compound  symmetry  system  method  remark  result  measured
Ca2Ga2SeS4  P-3m1  -  HSE06+D3  -  calculated smallest direct gap 1.17 eV; bandgap calculated with spin–orbit coupling (SOC) 1.05 eV; density ρ 3.52 g cm⁻³; formation energy with respect to competing phases 119 meV/atom  -
RbLiTiF6 (rubidium lithium titanium fluoride)  P312  -  r2SCAN meta-GGA  -  shear modulus G 13 GPa; elastic modulus 35 GPa  -
Y-Ag-Hg compound Y2AgHg  Fm-3m  -  r2SCAN meta-GGA  -  rms Fermi velocity 4.87 10⁵ m/s; ωp,a 4.38 eV; unscreened plasma frequency along b 4.38 eV; plasma frequency ωp along c 4.38 eV  -
Mg4In5Al  P4/m  -  r2SCAN meta-GGA  -  formation energy from the elements -0.07 eV atom⁻¹  -
Sc-Os-Pt compound Sc8OsPt2  C2/m  -  r2SCAN meta-GGA  -  B0 96 GPa  -
LaFeB (lanthanum iron boride)  I4/mmm  -  revTPSS  the magnetic order is undecided  net magnetic moment μ 0.00 μB per atom  -
Fe7Rh  Im-3m  (110) surface  r2SCAN meta-GGA  -  surface energy γ 2.43 J m-2  -
Ca-In-Bi compound Ca2In5Bi  Pbam  -  r2SCAN meta-GGA  -  shear modulus G 16 GPa; elastic modulus 42 GPa  -
Mo2O3 (molybdenum oxide)  R-3c  -  Boltzmann equation in r2SCAN  without scattering by electrons  highest-to-lowest directional ratio of lattice thermal conductivity κl at 300 K obtained by solving the BTE with r2SCAN force constants 1.41; 300 K lattice thermal conductivity (LTC) in the lowest-κ direction from r2SCAN Boltzmann transport calculations 34.46 W/(m K); lattice thermal conductivity (κxx + κyy + κzz)/3 at 300 K in r2SCAN 39.12 W/(m K)  -
La4Ga2O9 (lanthanum gallium oxide)  P21/c  -  HSE06 hybrid DFT  -  calculated electronic band gap 5.37 eV  -
rocksalt TiC  -  -  r2SCAN meta-GGA  -  spin polarization P of the electric current (P < 0 for minority spin) 0.00 %; minimum plasma frequency over all directions 3.89 eV; intraband plasma frequency maximised over crystal directions 3.89 eV; bulk resistivity times mean free path, ρ0λ 23.2 10⁻¹⁶ Ω m²; ρ0λ along the optimal transport axis 23.2 10⁻¹⁶ Ω m²; resistivity scaling figure of merit ρ0 × λ (worst axis) 23.2 10⁻¹⁶ Ω m²  -
AlO(OH)  Pmn21  -  HSE06 hybrid DFT  -  BTE-calculated a-axis lattice thermal conductivity κL at T = 300 K at the HSE06 level 38.53 W/(m K); bb component of the lattice thermal conductivity tensor at 300 K (BTE with HSE06 force constants) 21.10 W/(m K); κL along c at 300 K (HSE06, phonon BTE) 22.91 W/(m K); MFP below which phonons contribute 50% of κ_lat at 300 K (HSE06, BTE) 23.6 nm; average lattice thermal conductivity without isotope scattering at 300 K from the Boltzmann transport equation using HSE06 27.65 W/(m K); proportion of heat-carrying phonon scattering due to 4-phonon interactions at 300 K (Peierls-Boltzmann equation, HSE06 hybrid functional) 5.0 %  thermal conductivity = 10.9 W/(m K) (polycrystal, 295 K, time-domain thermoreflectance)
Ag2ZnSnS4 (silver zinc tin sulfide)  I-42m  temperature: 300  r2SCAN meta-GGA  -  r2SCAN Boltzmann-transport lattice thermal conductivity κl along the best-conducting direction at 300 K 1.60 W/(m K); κL (avg., isotopically pure, 300 K, r2SCAN-BTE) 1.34 W/(m K); Γ_4ph/Γ_total of heat-carrying phonons at 300 K (r2SCAN, BTE) 31.2 %; cutoff MFP giving half of the total lattice thermal conductivity at 300 K by the BTE with the r2SCAN meta-GGA 7.3 nm; aa component of the lattice thermal conductivity tensor at 300 K (BTE with r2SCAN force constants) 1.60 W/(m K); BTE-calculated b-direction phonon thermal conductivity κph at 300 K in r2SCAN 1.60 W/(m K)  -
WMo2O6 (tungsten molybdenum oxide)  P21/c  temperature: 300  r2SCAN meta-GGA  without scattering by electrons; metallic, and in good metals electrons carry most of the heat; the lattice part leaves out scattering by electrons, so may be too high  r2SCAN Boltzmann-transport lattice thermal conductivity κl along the best-conducting direction at 300 K 30.81 W/(m K); κL (avg., isotopically pure, 300 K, r2SCAN-BTE) 27.07 W/(m K); aa component of the lattice thermal conductivity tensor at 300 K (BTE with r2SCAN force constants) 24.54 W/(m K); BTE-calculated b-direction phonon thermal conductivity κph at 300 K in r2SCAN 27.72 W/(m K); phonon thermal conductivity along the c axis at 300 K from r2SCAN Boltzmann transport calculations 30.66 W/(m K)  -
LaVO4  P21/c  -  r2SCAN meta-GGA  -  r2SCAN high-frequency relative permittivity 4.20  -
Pd5AlSb (palladium aluminum antimonide)  Pnma  (100) slab  r2SCAN meta-GGA  -  WF 4.57 eV  -
FeCo3B4 (iron cobalt boride)  Pm  -  r2SCAN meta-GGA  -  density ρ 7.46 g cm⁻³; formation energy with respect to competing phases 26 meV/atom; cohesive energy of the solid 5.68 eV atom⁻¹; D(EF) 0.28 per eV per atom  -
Ag2Ga2TeSe3  C2  temperature: 300  HSE06 hybrid DFT  -  highest principal lattice thermal conductivity at 300 K from the Peierls–Boltzmann equation with the HSE06 hybrid functional 1.23 W/(m K); average lattice thermal conductivity without isotope scattering at 300 K from the Boltzmann transport equation using HSE06 1.15 W/(m K); proportion of heat-carrying phonon scattering due to 4-phonon interactions at 300 K (Peierls-Boltzmann equation, HSE06 hybrid functional) 22.0 %; MFP below which phonons contribute 50% of κ_lat at 300 K (HSE06, BTE) 40.6 nm; BTE-calculated a-axis lattice thermal conductivity κL at T = 300 K at the HSE06 level 1.11 W/(m K); bb component of the lattice thermal conductivity tensor at 300 K (BTE with HSE06 force constants) 1.11 W/(m K)  -
AgZnInTe3 (silver zinc indium telluride)  C2221  temperature: 300  r2SCAN+rVV10  -  phonon thermal conductivity along the c axis at 300 K from r2SCAN Boltzmann transport calculations 2.33 W/(m K)  -
MgInGaTe4  I-4  temperature: 300  r2SCAN meta-GGA  -  phonon thermal conductivity along the c axis at 300 K from r2SCAN Boltzmann transport calculations 4.59 W/(m K)  -
Na-Ca-Sn compound Na10CaSn12  I-43m  -  r2SCAN+rVV10  -  density ρ 4.06 g cm⁻³; formation energy with respect to competing phases -8 meV/atom; cohesive energy of the solid 2.73 eV atom⁻¹  -
Bi3InO6  Cmc21  (010) surface  r2SCAN meta-GGA  -  surface energy γ 0.47 J m-2  -
Ir-Au compound Ir3Au2  R-3m  (01-12) slab  r2SCAN meta-GGA  -  WF 5.30 eV  -
Ti3Co5B2 (titanium cobalt boride)  P4/mbm  -  r2SCAN meta-GGA  -  mean atomic volume 10.8 Å³ per atom  volume = 10.95 Å³/atom (diffraction)